First-principles data

## trigonal HfTa2W3 (P-3m1, No. 164)
SCAN+rVV10 results
volume: 16.8 Å³ per atom

## monoclinic ordered GeI0.75Br1.25 (Cm, No. 8)
TM results
remark: doubtful
hole mass (harmonic mean over directions): 1.508 m_e

## tetragonal Cu2AlBSe4 (I-4, No. 82), -3% strain applied along the [001] axis
PET-MAD-S 1.6 (machine-learned potential) results
lowest optical phonon at the zone centre (negative if imaginary): 66.73 cm⁻¹

## BeAg2GeTe4 (I-42m), on the lattice of BeAg2SnTe4
DFT (r2SCAN) results
lowest optical phonon at the zone centre (negative if imaginary): 42.02 cm⁻¹

## monoclinic Ta2WN3 (Cm, No. 8)
DFT (PBEsol) results
volume: 10.4 Å³ per atom

## rhombohedral YZnPO (R-3m, No. 166)
DFT (PBEsol) results
formation energy: -1.93 eV per atom

## rhombohedral CaPd2Sn (R-3m, No. 166), ε = +4.5% along [1-100], all other strain components zero
DFT (r2SCAN) results
mean distance to the nearest neighbour: 2.764 Å
shortest distance from Sn to its first shell of neighbours: 2.735 Å
longest distance from Sn to its first shell of neighbours: 2.820 Å

## FrRbAg2Te2 (P-3m1), +1.12% shear strain between [11-20] and [1-100]
hybrid DFT (HSE06) results
mean distance to the nearest neighbour: 3.167 Å
shortest distance from Rb to its first shell of neighbours: 3.800 Å
longest distance from Rb to its first shell of neighbours: 3.834 Å

## half-Heusler LaPtBi (F-43m)
DFT (PBEsol) results
remark: without LO-TO splitting
highest zone-center phonon: 135 cm⁻¹

## cubic Rh3Pt (Pm-3m, No. 221)
SCAN results
density of states within about 0.2 eV of the Fermi level: 1.382 states/eV per atom
mean Fermi velocity: 4.643 10⁵ m/s
energy relative to the I4/mmm structure: 6.30 meV/atom

## CaZnHf2O6 (Imm2)
DFT (PBEsol) results
hole mass (harmonic mean over directions): 1.063 m_e

## monoclinic ordered Sc0.5Ga0.5N (Cm, No. 8), -1% strain applied along the [010] axis
hybrid DFT (HSE06) results
lattice constant a: 11.44 Å
lattice constant b: 3.350 Å
lattice constant c: 6.084 Å
density: 4.764 g/cm³
mean distance to the nearest neighbour: 1.974 Å
shortest distance from Sc to its first shell of neighbours: 2.043 Å

## SrSnNb2O8 (C2/m)
SevenNet-0 (machine-learned potential) results
lowest optical phonon at the zone centre (negative if imaginary): 71.18 cm⁻¹

## alpha-diplatinum silicide
DFT (PBEsol) results
volume: 15.3 Å³ per atom
experimental value: volume 15.49 Å³/atom (diffraction)

## rhombohedral BeHg3S2Te2 (R3m, No. 160), at the lattice parameters of BeCd3S2Te2
hybrid DFT (HSE06) results
calculated band gap: 0.00 eV

## triclinic MgZn2In2Se6 (P1, No. 1), +2% (100) biaxial strain
hybrid DFT (HSE06) results
lattice constant a: 7.099 Å
lattice constant b: 7.266 Å
lattice constant c: 7.988 Å
density: 4.719 g/cm³
mean distance to the nearest neighbour: 2.512 Å
shortest distance from Zn to its first shell of neighbours: 2.400 Å